At the PBE level, NiCuSn2 (space group P-3m1) shows a density of states within about 0.4 eV of the Fermi level of 0.394 states/eV per atom.

According to revTPSS, La5Bi3 (space group P63/mcm) has a density of states within about 0.4 eV of the Fermi level of 1.004 states/eV per atom.

At the PBEsol level, the tungsten cobalt platinum silicide W$_{8}$CoPtSi$_{2}$ (space group P422) shows a density of states within about 0.4 eV of the Fermi level of 0.524 states/eV per atom.

At the GFN1-xTB (tight binding) level, Ge$_{7}$C (space group C2/m) shows a density of states within about 0.4 eV of the Fermi level of 0.103 states/eV per atom, a shear modulus (Hill average) of 37.36 GPa, a Young's modulus (Hill average) of 96.85 GPa, a Poisson's ratio (Hill average) of 0.296, a Vickers hardness (empirical estimate) of 5.641 GPa and a longitudinal speed of sound in a polycrystal of 5.028 km/s.

According to r²SCAN, Co$_{5}$NiGe$_{3}$Si$_{3}$ (space group Imm2) has a density of states within about 0.4 eV of the Fermi level of 0.429 states/eV per atom, a spin polarisation near the Fermi level of -33.79 % and a largest spin moment on one atom of 0.983 μB.

According to RPBE, Ga$_{3}$N$_{2}$P (space group P6$_{3}$mc) (under 6 GPa) has a density of states within about 0.4 eV of the Fermi level of 0.059 states/eV per atom.

According to r2SCAN+rVV10, Li$_{7}$Sn$_{2}$ intermetallic (space group Cmmm) (uniaxial [010] strain of +1%) has a density of states within about 0.4 eV of the Fermi level of 0.145 states/eV per atom, an energy relative to the unstrained cell of 0.295 meV/atom and a uniaxial stress, positive in tension of 0.591 GPa.

According to PBEsol, diruthenium phosphide (space group Pnma) has a density of states within about 0.4 eV of the Fermi level of 0.899 states/eV per atom.

According to LDA, fcc cobalt (FM) has a density of states within about 0.4 eV of the Fermi level of 1.263 states/eV per atom, a spin polarisation near the Fermi level of -42.45 % and a largest spin moment on one atom of 1.610 μB. In the lab, Co (cubic close-packed (fcc), nanocrystalline, Fm-3m) shows an ordered moment of 1.8 μB (film, 21.6 nm, for Co, 300 K, SQUID magnetometry).

At the r²SCAN level, the hafnium titanium nitride Hf$_{5}$TiN$_{6}$ (space group P4/mmm) (+2% [100] uniaxial strain, lateral dimensions fixed) shows a density of states within about 0.4 eV of the Fermi level of 0.333 states/eV per atom.

According to rSCAN, TiTa$_{3}$Co$_{8}$ intermetallic (space group P3m1) (uniaxial [0001] strain of +1.5%) has a density of states within about 0.4 eV of the Fermi level of 1.329 states/eV per atom.

At the PBEsol level, tungsten trisulfide (space group P6/mmm) shows a density of states within about 0.4 eV of the Fermi level of 0.519 states/eV per atom.

According to rev-vdW-DF2, In$_{4}$GeTe$_{7}$ (space group P$\bar{3}$m1) has a density of states within about 0.4 eV of the Fermi level of 0.389 states/eV per atom.

According to r²SCAN, Cr$_{2}$PCl (space group P4mm) has a density of states within about 0.4 eV of the Fermi level of 0.556 states/eV per atom and a largest spin moment on one atom of 2.339 μB.

According to LDA, magnetite (Fe3O4) (space group Fd-3m) (+1% uniaxial strain along [001]) has a density of states within about 0.4 eV of the Fermi level of 0.533 states/eV per atom, a spin polarisation near the Fermi level of -60.29 % and a largest spin moment on one atom of 3.416 μB. Experiment gives unstrained Fe3O4 (Fd-3m) an ordered moment of 3.82 μB (for Fe, A site, polarized neutron diffraction).

At the r²SCAN level, the copper zinc lead sulfide Cu$_{2}$ZnPbS$_{4}$ (space group Pmn2$_{1}$) shows a density of states within about 0.4 eV of the Fermi level of 0.380 states/eV per atom and an energy relative to the I-4 structure of 8.79 meV/atom.

According to PBEsol, Ga2NP (space group Cm) (+1% uniaxial strain along [100]) has a density of states within about 0.4 eV of the Fermi level of 0.023 states/eV per atom, an energy relative to the unstrained cell of 0.797 meV/atom and a uniaxial stress, positive in tension of 1.717 GPa.

At the r²SCAN level, Be2Cr (space group P63/mmc) (-2.4% biaxial strain in the (10-10) plane) (remark: doubtful) shows a density of states within about 0.4 eV of the Fermi level of 0.317 states/eV per atom.

At the PBE level, HfTiTa2Si8 (space group Pm) (-2.4% biaxial strain in the (001) plane) shows a density of states within about 0.4 eV of the Fermi level of 0.406 states/eV per atom, an energy relative to the unstrained cell of 17.54 meV/atom and a mean in-plane stress, positive in tension of -8.059 GPa.

At the PBEsol level, the cadmium manganese selenide CdMnSe$_{2}$ (space group R$\bar{3}$m) shows a density of states within about 0.4 eV of the Fermi level of 0.204 states/eV per atom and a largest spin moment on one atom of 4.182 μB.

According to LDA, V2TaNbO8 (space group Pm) (no spin) has a density of states within about 0.4 eV of the Fermi level of 0.702 states/eV per atom.

At the rSCAN level, the magnesium nickel telluride MgNiTe$_{4}$ (space group P2$_{1}$/c) shows a density of states within about 0.4 eV of the Fermi level of 0.477 states/eV per atom.

According to WC, HfZr3W2N6 (space group P-3m1) has a density of states within about 0.4 eV of the Fermi level of 0.391 states/eV per atom.

At the LDA level, the cadmium manganese oxide Cd$_{3}$MnO$_{4}$ (space group Pm$\bar{3}$m) (uniaxial [001] strain of -4.5%) shows a density of states within about 0.4 eV of the Fermi level of 0.072 states/eV per atom.

At the GFN1-xTB (tight binding) level, SnSi3C2Ge2 (space group P3m1) (+1% biaxial strain in the (0001) plane) shows a density of states within about 0.4 eV of the Fermi level of 0.109 states/eV per atom, an energy relative to the unstrained cell of 1.955 meV/atom and a mean in-plane stress, positive in tension of 1.810 GPa.

At the BLYP level, the manganese cobalt sulfide Mn$_{3}$Co$_{3}$S$_{8}$ (space group R$\bar{3}$m) ((0001) plane strained biaxially by +1.2%) shows a density of states within about 0.4 eV of the Fermi level of 0.614 states/eV per atom, a spin polarisation near the Fermi level of 16.77 % and a largest spin moment on one atom of 2.840 μB.

According to LDA, the lithium manganese sulfide LiMn$_{2}$S$_{4}$ (space group I4$_{1}$/amd) (using the LiMn$_{2}$Se$_{4}$ cell parameters) (remark: doubtful) has a density of states within about 0.4 eV of the Fermi level of 0.578 states/eV per atom and a spin polarisation near the Fermi level of 27.57 %.

At the PBE level, Ti$_{6}$CN$_{5}$ (space group P2/m) shows a density of states within about 0.4 eV of the Fermi level of 0.381 states/eV per atom.

According to PBE, the hafnium aluminum carbide Hf$_{3}$Al$_{3}$C$_{5}$ (space group P6$_{3}$/mmc) has a density of states within about 0.4 eV of the Fermi level of 0.081 states/eV per atom.

According to LDA, the niobium molybdenum sulfide NbMo$_{3}$S$_{8}$ (space group P$\bar{6}$m2) ((0001) plane strained biaxially by +1.5%) (remark: doubtful) has a density of states within about 0.4 eV of the Fermi level of 0.192 states/eV per atom.

According to PBEsol, InAgO (space group Cmme) has a density of states within about 0.4 eV of the Fermi level of 0.129 states/eV per atom.

According to PBE, the nickel platinum silicide NiPt$_{7}$Si$_{8}$ (space group Pm) has a density of states within about 0.4 eV of the Fermi level of 0.267 states/eV per atom.